Sc4Ir7Co [C2/m] by DFT-PBEsol → lowest optical phonon at the zone centre (negative if imaginary) -45.39 cm⁻¹
Al4Se3S [#156] by PET-MAD-S 1.6+D3(BJ) (machine-learned potential) → lowest optical phonon at the zone centre (negative if imaginary) 26.79 cm⁻¹
Ge3P4 [#176] by DFT-PBE → lowest optical phonon at the zone centre (negative if imaginary) -176.6 cm⁻¹
W2HfN3 [#164] by MACE-MPA-0 (machine-learned potential) (remark: doubtful: it relaxed to a cell whose proportions differ from the given one's by over 8%) → lowest optical phonon at the zone centre (negative if imaginary) 58.83 cm⁻¹
GeSnO4 [Cmmm], +1.5% uniaxial strain along [010] by SevenNet-l3i5 (machine-learned potential) → lowest optical phonon at the zone centre (negative if imaginary) 125.7 cm⁻¹
Cd3Al [P4/mmm] by DFT-PBE (remark: doubtful) → lowest optical phonon at the zone centre (negative if imaginary) 29.76 cm⁻¹
AgIn2Sr [#123], uniaxial [100] strain of +3%, laterally clamped by DFT-PBEsol → lowest optical phonon at the zone centre (negative if imaginary) 66.56 cm⁻¹
Zn3Cs2N2Te [#191] by DFT (LDA) → lowest optical phonon at the zone centre (negative if imaginary) -48.59 cm⁻¹
TaSi5C3Ge3 [#156] by PET-OMAD-S (machine-learned potential) → lowest optical phonon at the zone centre (negative if imaginary) -37.76 cm⁻¹
SnSi3C4 [P-43m], +1% uniaxial strain along [111] by DFT-PBEsol → lowest optical phonon at the zone centre (negative if imaginary) 216.9 cm⁻¹
InCu2AlO4 [#164] by DFT-PBE → lowest optical phonon at the zone centre (negative if imaginary) 51.96 cm⁻¹
NbKO3 [#221] by PET-MAD-S 1.6+D3(BJ) (machine-learned potential) → lowest optical phonon at the zone centre (negative if imaginary) -198.2 cm⁻¹
PtHg2 [P4/mmm] by PET-MAD-S 1.6 (machine-learned potential) → lowest optical phonon at the zone centre (negative if imaginary) 51.65 cm⁻¹
Ag2ClI [R-3m] by GFN1-xTB (tight binding) → lowest optical phonon at the zone centre (negative if imaginary) 60.81 cm⁻¹
Al3Sc2YN6 [#12], +2% biaxial strain in (001), no Poisson relaxation by DFT-PBEsol → lowest optical phonon at the zone centre (negative if imaginary) -159.0 cm⁻¹, mean electronic relative permittivity 8.110, long-wavelength refractive index (mean over directions) 2.848
In5P4As [#160] by PET-MAD-S 1.6 (machine-learned potential) → lowest optical phonon at the zone centre (negative if imaginary) 35.24 cm⁻¹
BiInC3N6 [#161] by MACE-MPA-0 (machine-learned potential) → lowest optical phonon at the zone centre (negative if imaginary) 50.66 cm⁻¹
AgK5S3 [#189] by DFT-PBEsol → lowest optical phonon at the zone centre (negative if imaginary) 30.80 cm⁻¹
4H-Ag [P63/mmc] by DFT (LDA) → lowest optical phonon at the zone centre (negative if imaginary) 52.83 cm⁻¹
Al2GaIn3Sb6 [#115], (001) in-plane biaxial strain of -2% by MACE-MPA-0 (machine-learned potential) → lowest optical phonon at the zone centre (negative if imaginary) 33.44 cm⁻¹
tetragonal PbTiO3 [P4mm], +1.5% biaxial strain in the (100) plane by PBEsol+U → lowest optical phonon at the zone centre (negative if imaginary) 52.69 cm⁻¹
NbBiO5 [Cc] by SevenNet-l3i5 (machine-learned potential) → lowest optical phonon at the zone centre (negative if imaginary) 85.57 cm⁻¹
Ga2InYO6 [#164] by DFT-PBEsol → lowest optical phonon at the zone centre (negative if imaginary) 90.72 cm⁻¹, mean electronic relative permittivity 4.434, long-wavelength refractive index (mean over directions) 2.106, birefringence (extraordinary less ordinary index) -0.005
Mo4VSi10 [#139] by PET-OMAD-S (machine-learned potential) → lowest optical phonon at the zone centre (negative if imaginary) 84.58 cm⁻¹
wurtzite ZnO [#186], ε_[1-100] = -1%, uniaxial by Tersoff (force field) → lowest optical phonon at the zone centre (negative if imaginary) 110.3 cm⁻¹
Te-I, 6 GPa by r2SCAN+D3(BJ) → lowest optical phonon at the zone centre (negative if imaginary) 90.04 cm⁻¹
WS2 [P63/mmc], -1.2% biaxial strain in the (0001) plane by PBE+D3(BJ) → lowest optical phonon at the zone centre (negative if imaginary) 30.68 cm⁻¹, mean electronic relative permittivity 11.53, long-wavelength refractive index (mean over directions) 3.396; vs experimental value: unstrained WS2 (3R, R3m): electronic permittivity 6.8 (along c, from reflectance at 0.83 um, at liquid-nitrogen temperature); unstrained WS2 (layered, uniaxial, P63/mmc): refractive index 2.44 (at 1550 nm, along c, spectroscopic ellipsometry)
SnRbCsCl6 [#216] by DFT-PBE → lowest optical phonon at the zone centre (negative if imaginary) 25.05 cm⁻¹, mean electronic relative permittivity 2.713, long-wavelength refractive index (mean over directions) 1.647, birefringence (extraordinary less ordinary index) 0.000
InCuSe2 [#156] by DFT-PBEsol → lowest optical phonon at the zone centre (negative if imaginary) 28.45 cm⁻¹
In2PAs [#115], +4.5% shear deformation between [001] and [100] by GFN1-xTB (tight binding) → lowest optical phonon at the zone centre (negative if imaginary) 33.36 cm⁻¹
Sr2HfPbO6 [Fm-3m] by MACE-MPA-0 (machine-learned potential) → lowest optical phonon at the zone centre (negative if imaginary) -185.6 cm⁻¹
Hf2SnSiO8 [I-4m2], -1.5% biaxial strain in the (001) plane by DFT-PBE → lowest optical phonon at the zone centre (negative if imaginary) -36.44 cm⁻¹, mean electronic relative permittivity 4.309, long-wavelength refractive index (mean over directions) 2.076, birefringence (extraordinary less ordinary index) 0.121